Calculated properties

DFT (r2SCAN) predicts that C4H7I2NSe2 (Cc) has a calculated bandgap of 2.39 eV.

DFT (LDA) gives BiSb6As (R3m) a calculated bandgap of 0.00 eV.

PBEsol+DMFT predicts that Ti4O5 (I4/m) ((100)-plane biaxial strain: -1%) has a calculated bandgap of 0.00 eV.

hybrid DFT (HSE06) gives SnGe13Si2 (P3m1) a calculated bandgap of 0.23 eV.

DD-r2SCANH predicts that Sr2Sc2O5 (P4/mmm) has a calculated bandgap of 4.52 eV.

HSE06@PBE predicts that monoclinic ZrO2 (P21/c) has a calculated bandgap of 5.56 eV. Experimentally, it has a band gap of 5.5 eV.

r2SCAN+D3(BJ) predicts that SnSSe (P2) has a calculated bandgap of 0.61 eV. Experiment gives SnSSe (alloy, P-3m1) a band gap of 1.59 eV (nanostructure, diffuse reflectance).

HSE06+D3(BJ) gives C6H6N2OS2 (P21) (under 2 GPa) a calculated bandgap of 2.59 eV.

HSE06+D3 predicts that fcc Ar (Fm-3m) has a calculated bandgap of 10.19 eV. Experimentally, it has a band gap of 14.19 eV (fcc).

DFT (LDA) predicts that ZrGa2-type TiAl2 (under 4.5 GPa) has a calculated bandgap of 0.00 eV.

SCAN gives Ti2Co4InAl (P4/mmm) (remark: doubtful) a calculated bandgap of 0.00 eV.

hybrid DFT (HSE06) gives In2Ga3As3Sb2 (R3m) a calculated bandgap of 0.00 eV.